First-principles data

Compound, Space group, Case, Theory, Remark, Result, measured
Ge2Si4C, "Cm, No. 8", -3% biaxial strain parallel to (010), DFT (LDA), -, volume 16.4 Å³ per atom, -
titanium aluminide, "P4/nmm, No. 129", uniaxially strained by -0.5% along [100], DFT-PBEsol, -, volume 16.1 Å³ per atom, -
HfTiO4, I-4m2, at 10 GPa, GW (G₀W₀@PBE), -, calculated band gap 4.07 eV, "HfTiO4 (orthorhombic, Pbcn): optical gap = 3.42 eV (film, annealed, indirect allowed transition, XPS Hf:Ti 0.38:0.62, optical absorption)"
Sn2Hf2S7Se, "Cm, No. 8", uniaxially strained by +2% along [001], SevenNet-l3i5 (machine-learned potential), -, "energy relative to the unstrained cell 1.498 meV/atom; uniaxial stress, positive in tension 0.957 GPa", -
MoSSe, "P-3m1, No. 164", -, HSE06@PBE, -, calculated band gap 1.04 eV, "MoSSe (P3m1): band gap = 1.96 eV (film, 1 layer, 13 K, scanning tunnelling spectroscopy)"
Ga4SeS5, -, sheet, r²SCAN+D3(BJ), -, electron affinity 3.64 eV, -
Al4Sb3Bi, "P-4m2, No. 115", -, SevenNet-0+D3(BJ) (machine-learned potential), -, elastic constant C44 19.64 GPa; Poisson's ratio (Hill average) 0.359; longitudinal speed of sound in a polycrystal 3.971 km/s; transverse speed of sound in a polycrystal 1.861 km/s; elastic Debye temperature 201.0 K, -
Nb2TaC3, "Cm, No. 8", -, DFT (r2SCAN), -, volume 11.2 Å³ per atom, -
Ba2RuNbO6, P4/mmm, +0.8% biaxial strain in the (110) plane, DFT-PBE, -, "density of states within about 0.2 eV of the Fermi level 0.263 states/eV per atom; energy relative to the unstrained cell 1.451 meV/atom; mean in-plane stress, positive in tension 2.359 GPa", -
CsPbBr2Cl, P4/mmm, +1% biaxial strain in the (110) plane, PET-MAD-S 1.6 (machine-learned potential), -, "energy relative to the unstrained cell 0.797 meV/atom; mean in-plane stress, positive in tension 0.315 GPa", -
VFe2Co, P4/mmm, -, DFT-PBEsol, doubtful, net moment 1.08 μB per atom, -
CaC2-type barium peroxide, -, uniaxially strained by -1.5% along [110], PET-OMat-S (machine-learned potential), -, "energy relative to the unstrained cell 1.508 meV/atom; uniaxial stress, positive in tension -1.891 GPa", -